CuLaSrO4 (space group Cmmm) by r²SCAN -> V/N 13.2 Å^3/atom
AlGaN2 (space group P3m1) by revPBE (remark: without LO-TO splitting) -> highest-frequency Γ mode without LO–TO splitting 688 cm^-1
Hg3SeTe2 (space group P-3m1), on the lattice of Pb3SeTe2 by GGA-PBEsol -> calculated energy band gap 0.00 eV
Bi2Te3 (dibismuth tritelluride) (space group R-3m) by GFN1-xTB (tight binding) -> V/N 30.2 Å^3/atom; vs experiment: volume 33.87 Å³/atom (diffraction)
titanium(IV) oxide-B by GGA-PBE -> calculated lowest direct bandgap 3.075 eV; vs experiment: TiO2 (anatase, I41/amd): smallest direct gap 3.98 eV (experiment quoted from earlier work)
ZrAl2BaO6 (space group P4/mmm) by rigid-ion Morse (force field) (remark: without LO-TO splitting) -> highest-frequency Γ mode without LO–TO splitting 883 cm^-1
Bi2CoFeO6 (space group R3) by GGA-PBEsol -> density 9.161 g/cm³, ⟨d_NN⟩ 2.006 Å, cell parameter a 5.447 Å, unit-cell parameter c 13.31 Å, avg. NN distance at the Co site (6 neighbors) 1.914 Å
MnCs3F7 (space group P4/mbm) by PBE+U -> V/N 21.1 Å^3/atom; vs experiment: volume 19.84 Å³/atom (diffraction)
La2ZnTiO6 (lanthanum zinc titanate) (space group R-3), -1% biaxial strain in the (0001) plane by DFT-LDA -> calculated lowest direct bandgap 3.033 eV; vs experiment: unstrained La2ZnTiO6 (P21/c): band gap 3.9 eV (powder, diffuse reflectance)
Zn5MgO6 (space group P3m1), +3% biaxial strain in the (10-10) plane by HSE06@PBE -> calculated lowest direct bandgap 2.608 eV
zinc-blende SiGe, +2.4% biaxial strain in the (110) plane by GW (G0W0 from PBEsol) -> calculated lowest direct bandgap 1.840 eV
In2SeS, sheet by WC (remark: without LO-TO splitting) -> highest-frequency Γ mode without LO–TO splitting 290 cm^-1
Ni2CoMn (space group Pmmm), +1.5% uniaxial strain along [010] by BLYP -> magnetic moment per atom 1.52 μB/atom
rock-salt lithium hydride, +1% uniaxial strain along [111] by PBE+D3(BJ) -> calculated lowest direct bandgap 2.899 eV
PtWSe4 (space group P3m1) by rev-vdW-DF2 (remark: doubtful) -> DOS within ~0.2 eV of E_F 0.196 states/eV per atom
AlNi6Pd (space group P4/mmm), +0.8% biaxial strain in the (001) plane by PET-OMat-S (machine-learned potential) -> elastic strain energy 0.886 meV/atom, mean in-plane stress σ_∥ (positive = tensile) 1.491 GPa
InGa5P4As2 (space group Cm) by GGA-PBEsol -> calculated energy band gap 0.77 eV
Ti3S4Se2 (space group P-3m1) by rev-vdW-DF2 -> electronic density of states at the Fermi level N(E_F) 0.175 states/eV per atom
AlSbO4 (aluminium antimonate) (space group P3121), +3% biaxial strain in the (0001) plane by PET-OMAD-S (machine-learned potential) -> elastic strain energy 3.348 meV/atom, mean in-plane stress σ_∥ (positive = tensile) 1.131 GPa
AlLuSc2O6 (space group R3) by SevenNet-l3i5 (machine-learned potential) -> lowest optical phonon frequency at Γ (imaginary shown as negative) 150.0 cm^-1
chalcopyrite CuGaSe2 (space group I-42d), +1.5% biaxial strain in the (001) plane by GGA-PBE -> V/N 22.9 Å^3/atom; vs experiment: unstrained CuGaSe2 (I-42d): volume 21.76 Å³/atom (293 K, diffraction)
MoVSTe3 (space group P3m1) by DFT-LDA (remark: doubtful) -> DOS within ~0.2 eV of E_F 0.349 states/eV per atom, spin polarisation near the Fermi level -16.02 %
Mg6S5Se (space group P3m1) by GGA-PBE -> V/N 23.7 Å^3/atom
Cu2NF (space group P-4m2) by revPBE -> calculated energy band gap 0.00 eV